Within r2SCAN, CuAlSi₂P₄ (Pmn2₁) is found to have a formation enthalpy of -0.4 eV per atom.

Within r2SCAN, Na3BO3 (Pnnm) is found to have a mean atomic volume of 12 Å3/atom. In the lab, Na3BO3 (P21/c) shows a volume of 12.18 Å³/atom (diffraction).

Within r2SCAN, MgCuAu₂ (Fm3̄m) is found to have a spectral bandwidth of optical hyperbolicity of 0.00 eV, a chroma √(a*² + b*²) of 7, a CIE 1976 lightness (L*) of 87, an a* of 7, a colour coordinate b* of 2 and a minimum principal-axis plasma energy ħω_p,min of 8.72 eV.

Pb₄O₃I₂ (C222) was studied in r2SCAN+rVV10, where its lowest optical phonon frequency at Γ equals 40 1/cm and its maximum zone-center phonon frequency with LO-TO splitting equals 459 1/cm.

(C₃H₇N₆)₂Cl₂·H₂O (Cmc2₁) was studied in r2SCAN+D4, where its mean atomic volume equals 9 Å3/atom. Experimentally, (C3H7N6)2Cl2·H2O (Cmc21) has a volume of 9.78 Å³/atom (210 K, diffraction).

Within r2SCAN, Re₂Al₃Ge (P4mm) is found to have a theoretical density of 10.20 g/cm^3, a decomposition energy (negative if stable) of 37 meV/atom, a cohesive energy (E_coh) of 5.23 eV per atom and a DOS(E_F) of 0.51 per eV per atom.

Li2HF (P3m1) was studied in DD-r2SCANH, where its calculated E_g equals 8.2 eV.

BiCl₃ (R32) was studied in r2SCAN with spin-orbit coupling, where its VB-edge spin splitting Δ_v from r2SCAN equals 2 meV, its r2SCAN-calculated Rashba SOC parameter α of the VB edge equals 0.09 eV Å, its r²SCAN VB-edge uniaxial spin fraction equals 46 %, its CB-edge spin splitting Δ_c from r2SCAN equals 2 meV and its r²SCAN conduction-band-edge Rashba constant equals 0.15 eV Å.